First-principles data

Formula & Space group & System & Method & Remark & Result & lab value \\
\hline
hexagonal B₂NP & P6̄m2 & in the unit cell of B₂NAs & DFT (LDA) & without LO-TO splitting & top zone-centre optical mode 1220 cm-1 & - \\
monoclinic GaInPSb & Pm & -0.75% uniaxial deformation along [100] & PET-OMAD-S (machine-learned potential) & - & E_strained − E_unstrained 0.215 meV per atom; stress along the uniaxial loading direction (positive for tension) -0.341 GPa & - \\
half-Heusler FeTaSb & - & - & DFT-PBEsol & - & hole effective mass mh* harmonically averaged over directions 0.943 m_0; Voigt–Reuss–Hill shear modulus 96.75 GPa; aggregate Young's modulus Y (VRH) 249.0 GPa; C11 359.4 GPa; C12 112.1 GPa & - \\
NbMnP & Pnma & -1% uniaxial strain along [010] & DFT-PBE & - & density of states within about 0.4 eV of the Fermi energy 0.797 states/eV per atom; DOS spin polarization near EF -41.13 %; maximum site-projected spin moment 1.207 μB; E_strained − E_unstrained 0.545 meV per atom; stress along the uniaxial loading direction (positive for tension) -0.864 GPa & unstrained NbMnP (orthorhombic Pnma): ordered moment 1.2 μB (for Mn, earlier magnetic structure determination) \\
rock salt AgBr & Fm3̄m & - & GW (G₀W₀@LDA) & - & calculated direct gap Eg,dir 3.728 eV & AgBr (phase not stated): smallest direct gap 4.44 eV (4.2 K, exciton peak plus binding energy, optical absorption) \\
monoclinic ordered Ta₀.₂₅Nb₀.₇₅Se₂ & P2/m & uniaxially strained by +1.5% along [100], zero transverse strain & DFT-PBE & - & density of states within about 0.4 eV of the Fermi energy 0.636 states/eV per atom & - \\
CuInGaO4 & Imma & - & DFT-PBE & - & atomic volume 12 Å3/atom & - \\
tetragonal Ga₂InAsSb₂ & I4̄m2 & - & DFT-r2SCAN & - & Voigt–Reuss–Hill shear modulus 31.42 GPa; aggregate Young's modulus Y (VRH) 79.17 GPa; C11 102.6 GPa; C12 21.38 GPa; C13 40.25 GPa; C33 85.97 GPa & - \\
hexagonal SnAlCr₄C₂ & P6̄m2 & - & PET-OMat-S (machine-learned potential) & - & C44 51.43 GPa & - \\
rock-salt HfN & Fm-3m & - & DFT (LDA) & - & C44 131.0 GPa; νH 0.255; longitudinal wave velocity of the polycrystalline aggregate 6.152 km s⁻¹; polycrystalline transverse sound velocity 3.529 km s⁻¹; Debye temperature from elastic wave velocities 522.9 K & C44 150 GPa (295 K, neutron scattering), Poisson's ratio 0.25 (cubic), Debye temperature 291 K (NaCl type, 298 K, diffraction, X-ray Debye-Waller factors) \\
rhombohedral MnNi₆O₈ & R3̄m & +1% isotropic strain within the (0001) plane & DFT-PBE & - & mean in-plane stress σ∥ (positive = tensile) 2.462 GPa & - \\
trigonal AlGaInSb₃ & P3m1 & - & PET-MAD-S 1.6 (machine-learned potential) & - & atomic volume 31 Å3/atom & - \\
tetragonal ordered InP₀.₅Sb₀.₅ & P4̄m2 & - & PBE0 & doubtful: the run may have ended in a false, metastable or unconverged electronic or spin state & calculated energy gap 0.0 eV & - \\
rhombohedral BiInAu₄ & R3 & uniaxially strained by +3% along [0001], zero transverse strain & DFT-PBEsol & - & stress along the uniaxial loading direction (positive for tension) 3.205 GPa & - \\
trigonal In₂Ni & P3̄m1 & - & DFT-PBEsol & - & formation enthalpy 0.1 eV per atom & - \\
CsLaNb2O7 & P4/mmm & +2% uniaxial strain along [100] & RPBE & - & me* 0.51 m_0 & - \\